First-principles data

With GGA-PBE, we obtain for Li6CuCl8 (space group Fm-3m) a cell volume per atom of 18 Å^3/atom.
Calculations on CdZnS2 (space group Ima2) with r²SCAN yield a mass density of 4.488 g/cc, a mean nearest-neighbour distance of 2.388 Å, a unit cell dimension a of 7.963 Å, a lattice parameter b of 8.003 Å and a cell parameter along the c axis of 11.23 Å.
Calculations on the indium aluminum gallium sulfide InAlGa2S6 (space group #8) (+1.5% axial strain in the [010] direction) with HSE06@PBE yield a computed Eg (direct) of 2.526 eV.
With GGA-PBEsol, we obtain for B2 AlPt (space group Pm-3m) a cell volume per atom of 14 Å^3/atom.
Calculations on the scandium indium aluminum nitride Sc2In2Al3N7 (space group #8) (-1.5% (001) biaxial strain) with GGA-PBEsol (remark: doubtful: the cells may differ in a second way, such as a distortion that only some of them made, so their differences needn't come from the stated change) yield a perpendicular strain ε⊥ along the (001) normal of 5.462 %.
Calculations on In3B2P2As3 (space group #160) with MACE-MPA-0 (machine-learned potential) yield a formation enthalpy of 0.1 eV atom⁻¹.
With PET-OMAD-S (machine-learned potential), we obtain for In2Ga5As7 (space group R3m) (+2% biaxial strain in the (0001) plane) a ΔE vs. the undeformed cell of 7.251 meV/atom and an average in-plane stress (tensile positive) of 2.361 GPa.
Measurements on FeCo2Ge (Fm-3m) find a = 5.743 Å (powder X-ray diffraction). With GGA-PBEsol, we obtain for L21 FeCo2Ge a mass density of 9.080 g/cc, a mean nearest-neighbour distance of 2.446 Å, a unit cell dimension a of 5.648 Å and a mean distance between the iron site and the 8 closest atoms of 2.446 Å.
Calculations on ZrW2MoN4 (space group P2/m) with GGA-PBEsol yield a formation enthalpy of -0.8 eV atom⁻¹.
With r2SCAN+D3(BJ), we obtain for the calcium tin zinc oxide CaSn2ZnO4 (space group #99) (pressurized to 2 GPa) a cell volume per atom of 14 Å^3/atom.
Calculations on intermetallic TiTaRuCo (space group #99) with PET-OMat-S (machine-learned potential) yield a formation enthalpy of -0.4 eV atom⁻¹.
With mBJ, we obtain for Ga2Al2SnO8 (space group C2/m) (+3% uniaxial strain along [001], other dimensions held) an effective mass of electrons of 0.42 m0.
Calculations on B2NP (space group #187) (pressurized to 2 GPa) with HSE06@PBE yield a computed energy band gap of 0.7 eV.
With r²SCAN, we obtain for the tungsten titanium vanadium sulfide WTi2VS8 (space group #35) a unit cell dimension a of 8.194 Å, a lattice parameter b of 8.274 Å, a cell parameter along the c axis of 6.652 Å, a mass density of 4.322 g/cc, a mean nearest-neighbour distance of 2.333 Å and a minimum distance from Ti to its nearest neighbors of 2.349 Å.
Calculations on Cu4Cl3Br (space group P3m1) (-1.2% uniaxial strain along [1-100]) with GGA-PBEsol yield a unit cell dimension a of 3.742 Å, a cell parameter along the c axis of 12.56 Å, a mass density of 4.757 g/cc, a mean nearest-neighbour distance of 2.290 Å, a minimum distance from Cu to its nearest neighbors of 2.241 Å and a maximum first-shell bond length around copper of 2.411 Å.
With GGA-PBE, we obtain for TaNbN2 (space group C2) (-3.6% uniaxial strain along [100]) a computed energy band gap of 0.3 eV.
Calculations on the lanthanum copper vanadium sulfide La2CuVS6 (space group #225) with SevenNet-0 (machine-learned potential) yield a bulk modulus K of 86 GPa.
With GGA-PBE, we obtain for intermetallic Co2PtPd (space group #47) (alternating spin-up and spin-down (110) planes) a cell volume per atom of 13 Å^3/atom.
With GGA-PBE, we obtain for intermetallic ScHf3 (space group #194) a D(E) averaged from about 0.2 eV below to about 0.2 eV above EF of 0.737 states/eV per atom.
With DFT-LDA, we obtain for zinc blende GeC (space group #216) (+1% (001) biaxial strain) an effective mass of electrons of 0.33 m0.
Calculations on In2Ga2Sb3As (space group #160) with r²SCAN yield a formation enthalpy of -0.3 eV atom⁻¹.
Calculations on GeSiO4 (space group #44) (pressurized to 5 GPa) with r²SCAN yield an effective mass of electrons of 0.60 m0.
With GGA-PBEsol, we obtain for Y2Ni2BiSb (space group R3m) (remark: doubtful: the gap is so narrow that the bands may be inverted) a harmonic mean of the directional hole effective masses of 0.228 m0.
Calculations on Pb3HfZrTiO9 (space group #156) (+1% (0001) biaxial strain) with PET-MAD-S 1.6 (machine-learned potential) yield a ΔE vs. the undeformed cell of 2.498 meV/atom and an average in-plane stress (tensile positive) of 2.858 GPa.